First-principles data

According to DFT-PBE, Al2GaN3 in P3m1, #156 has a harmonic average of the effective mass of holes over crystal directions of 0.719 m₀. According to PET-OMAD-S (machine-learned potential), HfNb4N5 in I4/m has a heat of formation of -1.38 eV per atom. According to GFN1-xTB (tight binding), W3MoS8 in P-6m2 (-1.5% biaxial strain in the (0001) plane) has a volume per atom of 16.7 Å^3/atom. According to DFT-PBEsol, Ni3Cu3Sn2 in Pmm2 (+0.5% uniaxial strain along [001]) has a D(E) averaged from about 0.2 eV below to about 0.2 eV above EF of 0.513 states/eV per atom, an E(ε) − E(0) of 0.114 meV atom⁻¹ and a uniaxial stress (tension positive) of 0.579 GPa. According to TPSS, MnCdTe2 in Pmmm, #47 (remark: doubtful) has a D(E) averaged from about 0.4 eV below to about 0.4 eV above EF of 0.185 states/eV per atom. At the r2SCAN+SOC level, FeB-type ThSi shows a volume per atom of 24.3 Å^3/atom. When ThSi (Pnma) is measured, the volume is 24.08 Å³/atom (diffraction). According to DFT-PBE, NiPt3Si4 in Pm, #6 (+2% biaxial strain parallel to (010), zero out-of-plane strain) has a calculated bandgap of 0.00 eV. At the LDA+U level, HfTiS4 in P-3m1 (remark: doubtful: the gap is so narrow that the bands may be crossed or inverted) shows a calculated bandgap of 0.13 eV. At the DFT-r2SCAN level, TiCaO3 in P4mm, #99 shows a lattice parameter a of 3.818 Å, a lattice parameter c of 4.029 Å, a ρ of 3.844 g/cm^3, an average nearest-neighbour interatomic distance of 1.976 Å and a minimum nearest-neighbour distance for Ti of 1.793 Å. Experimentally, TiCaO3 (perovskite, Pnma) has a density of 4 g/cm³ (specific gravity). At the DFT (LDA) level, ordered Mg0.5Zn0.5Se in P6_3mc, #186 shows a lowest zone-centre optic mode frequency (negative when imaginary) of 34.60 cm⁻¹. According to DFT-r2SCAN, ordered Na0.5Li0.5Se in P-3m1, #164 has a harmonic average of the effective mass of holes over crystal directions of 1.179 m₀ and a relative energy vs. P63/mmc ordering of -10.83 meV atom⁻¹. According to WC, InAuGd in P-62m, #189 (remark: doubtful) has a D(E) averaged from about 0.2 eV below to about 0.2 eV above EF of 0.530 states/eV per atom and a degree of spin polarisation around EF of -27.77 %. At the SevenNet-0 (machine-learned potential) level, Ti4CN2 in I4/mmm, #139 shows a heat of formation of -1.43 eV per atom. According to RPBE, ZrSiO4 in P-4m2 (at 5 GPa) has a calculated direct gap Eg,dir of 2.052 eV. According to DFT-PBE, Ru2LaNaO6 in Fm-3m, #225 has a D(E) averaged from about 0.2 eV below to about 0.2 eV above EF of 0.529 states/eV per atom, a degree of spin polarisation around EF of 5.58 % and a largest atomic spin magnetic moment of 1.097 Bohr magnetons. According to DFT-PBE, AlBN2 in P3m1, #156 (at p = 20 GPa) has a relative volume change of -6.888 %.